Calculated properties

LaMnFeO5 [Pbam]; r2SCAN+U; hole mass along the b-axis 0.52 m_0; effective mass of holes in the c direction 2.2 m_0; hole mass along the a-axis 4.3 m_0
PdCdCsF6 [No. 74]; r2SCAN; number of electrons in occupied 5p states per Cs atom 6.0; occupied Cs 5p band centre relative to the VBM -7.44 eV; number of electrons in occupied 4d states per Cd atom 9.9; occupied Cd 4d band centre relative to the VBM -7.25 eV; number of electrons in occupied 4d states per Pd atom 7.9; occupied Pd 4d band centre relative to the VBM -3.43 eV
Sr2Pd3O8 [R-3m]; r2SCAN; number of electrons in occupied 4d states per Pd atom 7.9; occupied Pd 4d band centre relative to the VBM -4.01 eV; number of electrons in occupied 2p states per O atom 4.9; occupied O 2p band centre relative to the VBM -3.08 eV
Heusler SnTiCo2; r2SCAN; mean atomic volume 14 Å³ per atom; vs observed: volume = 13.91 Å³/atom (diffraction)
BiHfCa [No. 129]; r2SCAN+rVV10; C_abs/V of a small sphere in water (400–700 nm) 13 μm²/μm³; C_abs/V of a small sphere in water (700–1350 nm) 4.0 μm²/μm³
C24H40N2O4 [No. 2]; r2SCAN+rVV10; hole eff. mass (22° from a) 8.4 m_0; hole mass mh at 4 degrees from [10−1] 24 m_0; mh* (17° from b*) 44 m_0
Bi5Pd6Ca3 [No. 71]; r2SCAN; absorptive part of the interband relative permittivity at 0.5 eV 48; absorptive part of the interband relative permittivity at 0.75 eV 39; absorptive part of the interband relative permittivity at 1 eV 35; absorptive part of the interband relative permittivity at 1.25 eV 28; absorptive part of the interband relative permittivity at 1.5 eV 22; absorptive part of the interband relative permittivity at 2 eV 11
NbCs3F6 [No. 2]; r2SCAN; mean atomic volume 22 Å³ per atom